When the Au$_\text{Ru}$ defect in ruthenium iron iridium silicide RuFeIrSi [F$\bar{4}$3m] (doped with 25% gold) is calculated with GGA-PBEsol, the DOS within ~0.4 eV of E$_F$ is 0.861 states/eV per atom, the spin polarisation of the electronic states near the Fermi level is -57.47 %, the net spin magnetisation per cell is 14.72 μB and the largest local magnetic moment (spin contribution) is 2.897 μB.
We ran HSE on the (100) facet of Cu$_2$SiSSe$_2$ [Cmc2$_1$] (film thickness 11.4 Å) and found that its computed E$_g$ is 2.40 eV.
We ran MS1 on the (100) facet of YNbSn intermetallic [P4/nmm] (film thickness 10.4 Å) and found that its electron work function is 3.68 eV.
We ran r2SCAN+SOC on the v$_\text{Zr}^{0}$ defect in hafnium zirconium nickel antimonide Hf$_3$Zr$_3$NiSb$_2$ [P31m] (27-atom supercell) and found that its DOS within ~0.4 eV of E$_F$ is 0.783 states/eV per atom.
When the tungsten ruthenium boride WRuB$_4$ [P$\bar{6}$m2] is calculated with PBEsol+DMFT, the largest screened d-shell local moment in the paramagnetic phase is 0.074 μB, the largest instantaneous d-shell magnetic moment is 1.543 μB and the quasi-particle mass in units of the bare band mass is 1.058.
We ran r²SCAN on the (110) facet of Co$_4$PdAl$_5$ intermetallic [P4/mmm] (film thickness 6.0 Å) (remark: doubtful) and found that its electron work function is 4.93 eV.
We ran GGA-PBEsol on the (100) facet of AuRbSeS$_2$ [C2/c] (film thickness 12.1 Å) and found that its surface formation energy is 0.18 J/m².
We ran HSE on the (11$\bar{2}$0) facet of RhPd$_2$In$_6$ intermetallic [P$\bar{3}$m1] (film thickness 8.9 Å) and found that its electron work function is 4.20 eV.
We ran r2SCAN+SOC on the (110) facet of L21 InPt$_2$Sc (film thickness 6.9 Å) (remark: doubtful: it includes the strain energy of another functional's geometry) and found that its surface formation energy is 1.17 J/m².
When stannite Cu2HgSnSe4 [I-42m] is calculated with r²SCAN, the a is 5.864 angstrom and the lattice constant c is 11.48 angstrom. Experimentally, it has a = 5.818 Å (tetragonal).
We ran DD-r2SCANH on Sn substituting for S in CuCNS [P63mc] (1 in 8) (remark: doubtful) and found that its computed widest band gap in the vicinity of the Fermi level is 1.082 eV, its net spin magnetisation per cell is 0.500 μB and its largest local magnetic moment (spin contribution) is 0.155 μB. Experiment gives undoped CuCNS (P63mc) a band gap of 3.6 eV.
When the Nb$_\text{Ti}$ defect in a sheet of titanium tin sulfide TiSn$_2$S$_6$ (site fraction 1/4) is calculated with rev-vdW-DF2, the electron work function is 6.33 eV.
When the v$_\text{P}^{0}$ defect (site 4 of 7) in Al$_6$BP$_7$ [R3m] (vs. pure elements, 56 atoms/cell) is calculated with r2SCAN+rVV10 (remark: doubtful: it includes the strain energy of another functional's geometry), the defect formation enthalpy ΔH$_f$ is 4.40 eV.
We ran PBE0-1/3 on the Bi$_\text{Ge}$ defect in γ-magnesium orthogermanate (site fraction 1/8) and found that its computed HOMO-LUMO gap is 2.815 eV, its net spin magnetisation per cell is 1 μB and its largest local magnetic moment (spin contribution) is 0.180 μB.
We ran PET-MAD-S 1.6 (machine-learned potential) on La2PtGa [P21/m] and found that its V/N is 26.7 A^3/atom.
We ran GGA-PBEsol on the (10$\bar{1}$0) facet of NaICl$_2$ [P6$_3$/mmc] (film thickness 7.6 Å) and found that its surface formation energy is 0.07 J/m².
When the (100) surface of Y5TeSe5 [C2/m] (12.2 Å film) is calculated with r2SCAN+SOC, the electron work function is 3.16 eV.
When the hafnium telluride HfTe$_4$ [P4/mcc] is calculated with r2SCAN+rVV10, the V/N is 31.3 A^3/atom.
When the (001) facet of Gd2S3-type yttrium oxide [Pnma] (film thickness 19.2 Å) is calculated with GW (G0W0@PBE), the computed E$_g$ is 3.71 eV. As measured, bulk Y2O3 (Ia-3) has a band gap of 5.6 eV (approximate).
When the (11$\bar{2}$0) facet of AlTi$_4$GeN$_2$ [P$\bar{6}$m2] (film thickness 7.4 Å) is calculated with r²SCAN, the DOS within ~0.2 eV of E$_F$ is 0.562 states/eV per atom.
When a neutral Rb interstitial in RbCaCl3 [R3c] (30-atom cell, from the pure elements) is calculated with PBEsol+D3 (remark: doubtful: it includes the strain energy of another functional's geometry), the defect formation enthalpy ΔH$_f$ is 1.51 eV.
When VCuAu [Ama2] is calculated with GGA-PBEsol, the calculated density is 12.38 g/cm³, the average distance from each atom to its closest neighbor is 2.632 angstrom, the a is 4.425 angstrom, the b-axis length is 4.702 angstrom, the lattice constant c is 8.034 angstrom and the average distance d$_{avg}$ from Au to the 10 nearest atoms is 2.697 angstrom.
When Re substituting for Al (4-fold site) in rhombohedral Al4C3 [R-3m] (1 in 28) is calculated with r²SCAN, the a is 3.347 angstrom, the lattice constant c is 24.85 angstrom, the average distance from the dopant site to its 4 nearest neighbors is 2.151 angstrom and the ΔV$_{atom}$/V$_{atom}$ is 0.224 %.
When cubic Ti3AuN [Pm-3m] is calculated with r²SCAN, the a is 4.116 angstrom.
When the nickel phosphide Ni$_8$P [I4/mmm] is calculated with PBEsol+DMFT, the largest screened d-shell local moment in the paramagnetic phase is 0.202 μB and the largest instantaneous d-shell magnetic moment is 1.031 μB.
When Cs substituting for Rb in RbK2TeH [P4/mmm] (25% Cs) is calculated with GGA-PBEsol, the computed widest band gap in the vicinity of the Fermi level is 2.489 eV and the computed HOMO-LUMO gap is 2.489 eV.
When SnCd$_4$STe$_2$Se$_2$ [C2/m] is calculated with GGA-PBEsol, the V/N is 24.2 A^3/atom.
When a 2D slab of niobium rhenium sulfide NbReS$_4$ [P$\bar{1}$] (number of layers: 2) is calculated with rVV10, the cleavage energy is 0.49 J/m².
We ran r²SCAN on the Br$_\text{Cl}$ defect in KO$_2$Cl [Cmcm] (site fraction 1/8) and found that its energy of substitution is 0.18 eV.
We ran HSE on the (110) facet of platinum palladium arsenide PtPd$_8$As$_2$ [C2/m] (film thickness 7.7 Å) and found that its computed E$_g$ is 0.00 eV.
When the magnesium silicide Mg$_3$Si$_2$ [P4/mbm] is calculated with r²SCAN, the a is 6.886 angstrom and the lattice constant c is 4.014 angstrom.
We ran HISS on the (100) facet of Mg$_2$HfGa$_5$ intermetallic [I4/mmm] (film thickness 8.0 Å) and found that its DOS within ~0.2 eV of E$_F$ is 0.398 states/eV per atom.